Calculated properties

## ordered Mg0.5Zn0.5O in R-3m
r2SCAN+rVV10 results
K_0: 183 GPa

## ZrCu in P4/nmm
DFT (r2SCAN) results
total magnetic moment per atom: 0.00 μB/atom

## RbSr2CmSn12O16 in P3
DFT (r2SCAN) results
formation energy: -1.78 eV/atom

## Pb2Sc7N6 in P6_3/mmc
r2SCAN+rVV10 results
K_0: 122 GPa

## HfGe(PO4)2 in C2
hybrid DFT (HSE06) results
calculated band gap: 5.03 eV

## AcBiO2Te in I4mm
r2SCAN+rVV10 results
average volume per atom: 22.2 Å³ per atom

## As2TeSe2 in C2/m
hybrid DFT (HSE06) results
calculated band gap: 1.01 eV
experimental value: As2TeSe2 (amorphous): optical gap = 1.0 eV (298 K, glass; edge at 15% transmission, 0.178 cm thick (absorption about 8 cm-1), optical transmission)

## (111) Hf6Ge11 surface in P1
DFT (r2SCAN) results
surface energy: 1.35 J m-2

## LaNiO3 in Pbcm
DFT (r2SCAN) results
maximum local moment m_max: 0.75 μ_B
saturation magnetization: 0.00 T
energy by which FM order is favored over the best competing order: -2 meV per magnetic atom

## NaLiAl2Te4 in I-4
DFT (r2SCAN) results
K_0: 28 GPa

## TiWC2 in P4/mmm
DFT (r2SCAN) results
crystallographic density D_x: 10.45 g cm⁻³
energy relative to competing phases: 127 meV atom⁻¹
cohesive energy of the solid: 7.45 eV/atom
D(E_F): 0.36 per eV per atom

## Hf6Cd4Tl2N3 in C2/m
DFT (LDA) results
crystallographic density D_x: 12.88 g cm⁻³
energy relative to competing phases: -15 meV atom⁻¹
D(E_F): 0.39 per eV per atom

## LuTiSi in P4/nmm, (001) surface
DFT (r2SCAN) results
surface energy: 1.01 J m-2

## MoSeS in Pnnm
DFT (r2SCAN) results
average volume per atom: 20.4 Å³ per atom

## La3Sc2Al3O12 in Ia-3d
DFT (r2SCAN) results
total magnetic moment per atom: 0.00 μB/atom

## ZnTiTeO6 in P312
DFT (r2SCAN) results
total magnetic moment per atom: 0.00 μB/atom

## ScRhTe in F-43m, (100) surface
DFT (r2SCAN) results
surface energy: 1.17 J m-2

## KAsF6 in R-3
DFT (r2SCAN) results
average volume per atom: 13.9 Å³ per atom
experimental value: volume = 14.17 Å³/atom (291 K, diffraction)

## CsWO3F in P-6
DFT (r2SCAN) results
formation energy: -2.60 eV/atom

## Ir3OsSb3Te2S3 in R3, neutral sulfur vacancy (V_{S}), at the S-rich extreme
r2SCAN+rVV10 results
defect formation enthalpy ΔH_f: 4.05 eV

## HfZrO4 in P21/c
DFT (r2SCAN) results
crystallographic density D_x: 7.00 g cm⁻³
cohesive energy of the solid: 7.62 eV/atom

## (110) B2 LuRh surface
RPBE results
ΔE_N (RPBE): -0.24 eV
ΔE_O (RPBE): -1.37 eV
nitrogen adsorption energy minus oxygen adsorption energy calculated with the RPBE functional: 1.13 eV

## ZnScInSnO6 in R3
DFT (r2SCAN) results
shallow-donor binding energy in the hydrogenic effective-mass approximation: 21.5 meV
donor Bohr radius: 21.5 Å
static dielectric constant for point-charge screening: 15.5

## AgAsSe2 in P-1
r2SCAN+rVV10 results
average volume per atom: 24.7 Å³ per atom
experimental value: AgAsSe2 (R-3m): volume = 22.54 Å³/atom (diffraction)